When trigonal WMoSSe3 in No. 156 (-2.25% biaxial strain in the (0001) plane) is calculated with GLLB-SC, the electron effective mass is 0.44 m0.
When rhombohedral Hf4ZrC5 in No. 166 (-0.75% biaxial strain in the (0001) plane) is calculated with DFT (PBEsol), the volume is 12 Å³ per atom.
We ran DFT (PBEsol) on tetragonal barium titanate in No. 99 and found that its volume is 13 Å³ per atom. In the lab, BaTiO3 (P4mm) shows a volume of 12.86 Å³/atom (diffraction).
We ran optB88-vdW on 1T-niobium diselenide (-3% biaxial strain in the (0001) plane) (remark: without LO-TO splitting) and found that its top zone-centre optical mode is 312 cm^-1.